Task: estimate the PET-OMat-S (machine-learned potential) result for Ba1 Ge2 Pd1 (R-3m, #166) (remark: without LO-TO splitting).
Answer: highest zone-center phonon 189 cm⁻¹

Q: What does LDA give for Al2 Cu1 Ga2 In1 O8 (Imm2, #44) (remark: doubtful: it includes the strain energy of another functional's geometry)?
A: The formation energy is -2.3 eV per atom.

Q: What does DD-RSH-CAM give for Ca1 H1 N1 (I4mm, #107) (on the lattice of SrHN)?
A: The computed band gap is 3.4 eV.

Task: estimate the MACE-MPA-0 (machine-learned potential) result for Co1 Ir3 Nb4 (I4/mmm, #139).
Answer: volume 16 Å³ per atom

Q: What does r2SCAN give for Al4 Ni1 Rh3 (P4/mmm, #123)?
A: The phonon-limited resistivity at 300 K is 8 μΩ cm.

Task: estimate the HSE06 result for sodium azide (NaN3) (R-3m, #166).
Answer: volume 15 Å³ per atom

Q: What does PBE0 give for Ba1 Cd2 P2 (I4/mmm, #139)?
A: The computed smallest direct gap is 1.571 eV.
Experimentally, Ba1 Cd2 P2 (P-3m1) has a band gap of 1.46 eV (powder, photoluminescence).

Task: estimate the PBEsol result for lithium chromium oxide (LiCrO2) (P2/c, #13).
Answer: magnetic moment 0.0 μB per atom

Q: What does EAM (force field) give for Ag4 Pd1 Pt1 (Pmmm, #47)?
A: The lowest optical phonon at the zone centre (negative if imaginary) is 52.87 cm⁻¹.

Q: What does r2SCAN give for Hf2 V1 W1 (Fm-3m, #225)?
A: The density is 13.29 g/cm³.

Task: estimate the HSE06 result for Hf1 Si4 Ti2 W1 (Pmm2, #25).
Answer: density of states within about 0.2 eV of the Fermi level 0.367 states/eV per atom

Task: estimate the rSCAN result for Au1 Zn2 Zr1 (Fm-3m, #225).
Answer: computed band gap 0.0 eV

Q: What does HSE06 give for As1 Cd1 In1 S1 (R3m, #160)?
A: The volume is 27 Å³ per atom.

Task: estimate the HSE06 result for Ca2 Cd2 Te5 Zn1 (R3m, #160).
Answer: computed smallest direct gap 1.815 eV

Task: estimate the r2SCAN result for Pt3 Rb2 Te4 (Fmmm, #69).
Answer: computed band gap 1.0 eV

Q: What does PET-OMAD-S (machine-learned potential) give for Al1 As2 In4 P3 (Imm2, #44)?
A: The shear modulus (Hill average) is 30.05 GPa, the Young's modulus (Hill average) is 77.69 GPa, the Poisson's ratio (Hill average) is 0.292, the Vickers hardness (empirical estimate) is 4.538 GPa, the longitudinal speed of sound in a polycrystal is 4.636 km/s and the transverse speed of sound in a polycrystal is 2.510 km/s.